Calculated properties

1. Hf2CSn MAX phase: DFT (r2SCAN) DOS near E_F (about ±0.2 eV) 0.350 states/eV per atom
2. InTe (space group Fm-3m): DFT (PBEsol) electron-phonon coupling constant λ 0.634, electron mean free path at 300 K 6.617 nm; vs experiment: electron–phonon coupling constant = 0.63 (cubic rocksalt, by McMillan's formula, specific heat with McMillan formula)
3. antifluorite Rb2S (space group Fm-3m, no. 225), pressure: 2 GPa: DFT (r2SCAN) calculated direct band gap 3.053 eV
4. 3C-Ag: DFT (PBEsol) C44 53.89 GPa, Poisson's ratio (Voigt–Reuss–Hill average) 0.365, polycrystalline longitudinal elastic wave velocity v_l 3.942 km/s, transverse sound velocity v_t of the polycrystalline aggregate 1.816 km/s, Debye temperature from elastic constants 238.3 K; vs experiment: C44 = 46.1 GPa (single crystal), Poisson's ratio = 0.367 (isotropic), longitudinal speed of sound = 3650 m/s (298 K), transverse speed of sound = 1.6 km/s (0.99 fine), Debye temperature = 225 K (fcc, bulk value)
5. cubic Rb2Te: DFT-LDA formation energy -1.03 eV atom⁻¹
6. BeZnS2 (space group P-4m2, no. 115): DFT (PBE) Debye temperature from elastic constants 474.3 K
7. hcp Re, pressure: 4 GPa: PET-OMAD-S (machine-learned potential) modulus of rigidity (Hill average) 137.6 GPa, Young's modulus (Voigt–Reuss–Hill average) 364.1 GPa, C11 525.4 GPa, C12 253.6 GPa, C13 249.4 GPa, C33 532.0 GPa; vs experiment: Re (P63/mmc) at ambient pressure: shear modulus = 178 GPa, C11 = 612.5 GPa (single crystal, 300 K), C12 = 270 GPa (single crystal, 300 K); Re (hcp, P63/mmc) at ambient pressure: Young's modulus = 469 GPa; Re (hexagonal, P63/mmc) at ambient pressure: C13 = 207.8 GPa (single crystal, 298 K), C33 = 683.5 GPa (single crystal, 298 K)
8. rock-salt ZnO (space group Fm-3m), at 12 GPa: DFT-LDA C44 89.09 GPa, Poisson's ratio (Voigt–Reuss–Hill average) 0.346, polycrystalline longitudinal elastic wave velocity v_l 7.099 km/s, transverse sound velocity v_t of the polycrystalline aggregate 3.442 km/s, Debye temperature from elastic constants 555.6 K; vs experiment: ZnO (P63mc) at ambient pressure: longitudinal speed of sound = 6.4 km/s (300 K), transverse speed of sound = 3 km/s; ZnO (hexagonal, P63mc) at ambient pressure: Poisson's ratio = 0.358 (polycrystal, 293 K); ZnO (wurtzite, P63mc) at ambient pressure: Debye temperature = 415.8 K (single crystal, 293 K, from elastic constants, ultrasonic pulse)
9. HfTaC2 (space group P4/mmm, no. 123): TPSS (remark: doubtful: it includes the strain energy of another functional's geometry) mixing energy relative to TaC and HfC in the Fm-3m structure -26.22 meV atom⁻¹
10. antifluorite Na2S (space group Fm-3m), -3% biaxial strain in the (110) plane: MACE-MPA-0 (machine-learned potential) volume 22.7 Å^3/atom; vs experiment: unstrained Na2S (Fm-3m): volume = 23.39 Å³/atom (diffraction)
11. KLi3Br4 (space group Pm-3m, no. 221): DFT (r2SCAN) harmonic mean of the directional hole effective masses 1.034 m_0
12. CdMgS2 (space group R3m, no. 160): DFT (PBEsol) formation energy -1.02 eV atom⁻¹
13. InAlP2 (space group P-4m2, no. 115), ε_[100] = -1.2%, uniaxial: DFT (PBE) elastic strain energy 1.106 meV atom⁻¹, σ_uniaxial (tensile > 0) -1.254 GPa
14. chalcopyrite AgInS2 (space group I-42d): DFT (PBEsol) (remark: without LO-TO splitting) ω_max(Γ) 312 cm-1
15. HgZnS2 (space group R3m, no. 160): PET-OMAD-S (machine-learned potential) volume 22.1 Å^3/atom
16. VB (space group Cmcm, no. 63), lattice fixed to that of TaB: DFT (PBEsol) electron-phonon coupling constant λ 0.302, electron mean free path at 300 K 6.490 nm